Computed values

formula; symmetry; measured; functional; result
Na2CoV2O4F6·2H2O; P21/c; -; HSE06; computed Eg (direct) 3.49 eV
TiP2S8; P-4n2, tetragonal; -; HSE06; "computed Eg (direct) 2.00 eV; computed band gap including spin-orbit coupling 2.00 eV"
Rb4Zn2SnGe; Amm2; -; r2SCAN; "computed Eg (direct) 0.70 eV; computed band gap including spin-orbit coupling 0.63 eV"
Rb3TeSe; P-6; -; HSE06; "computed Eg (direct) 2.30 eV; computed band gap including spin-orbit coupling 1.82 eV; computed SOC-corrected minimum direct gap 2.10 eV"
barium yttrium niobate (Ba2YNbO6); C2/m, monoclinic; Ba2YNbO6 (Fm-3m): band gap 3.8 eV (powder, diffuse reflectance); r2SCAN; computed Eg (direct) 3.61 eV
ordered Mg0.5Hg0.5O; R-3m, rhombohedral; -; GW (G0W0@r²SCAN); "computed Eg (direct) 4.08 eV; spectral weight of the quasiparticle peak at the VBM 0.74; Z(CBM) 0.82; computed band gap including spin-orbit coupling 3.45 eV; computed SOC-corrected minimum direct gap 4.00 eV"
C2H5Li2NO6S; Pna21; -; HSE06; "computed Eg (direct) 7.36 eV; computed band gap including spin-orbit coupling 7.32 eV"
TlWBr3Cl3; Cm, monoclinic; -; HSE06; computed Eg (direct) 1.20 eV
C14H14N4O6; P-1, triclinic; -; HSE06; "computed Eg (direct) 2.61 eV; computed band gap including spin-orbit coupling 2.61 eV"
Li3BiO(OH)4·2H2O; P-1; -; HSE06; "computed Eg (direct) 5.65 eV; computed band gap including spin-orbit coupling 5.17 eV; computed SOC-corrected minimum direct gap 5.30 eV"
C32H26O2; P-1; -; HSE06; "computed Eg (direct) 2.21 eV; computed band gap including spin-orbit coupling 2.21 eV"
Na2BaSiS4; I-42m, tetragonal; -; r²SCAN+rVV10; computed Eg (direct) 3.30 eV
Na4Ni7(PO4)6; Cm, monoclinic; -; HSE06; computed Eg (direct) 4.78 eV
InAtBr; Cm, monoclinic; -; HSE06; "computed Eg (direct) 3.07 eV; computed band gap including spin-orbit coupling 2.35 eV; computed SOC-corrected minimum direct gap 2.66 eV"
AgSc5S8; F-43m, cubic; -; HSE06; "computed Eg (direct) 2.41 eV; computed band gap including spin-orbit coupling 2.40 eV"
GeOSe; C2, monoclinic; -; HSE06; "computed Eg (direct) 2.97 eV; computed band gap including spin-orbit coupling 2.61 eV"